DFT results

Crystal; Symmetry; Theory; Volume [Å³/atom]; experiment
RhPtSb4; P21/c; r2SCAN meta-GGA; 22.6; -
Li1 O8 Sb3; P2₁/c, monoclinic; r2SCAN meta-GGA; 11.3; volume = 11.20 Å³/atom (diffraction)
Au1 B1 Ti1; Cmcm, orthorhombic; r2SCAN meta-GGA; 12.6; -
Ca1 Nb1 O6 W1; Pc, monoclinic; r²SCAN+U; 12.6; -
Ge1 Mg1 Ni1 Ru1; F-43m, cubic; r2SCAN meta-GGA; 13.1; -
Ge2 In2 La3 Pt4; P-3m1, trigonal; r2SCAN meta-GGA; 23.2; -
Cl8 Mg1 Pb1 Sn2; P2/m, monoclinic; r²SCAN+rVV10; 28.1; -
SrPuCl6; R-3; r²SCAN+rVV10; 29.8; -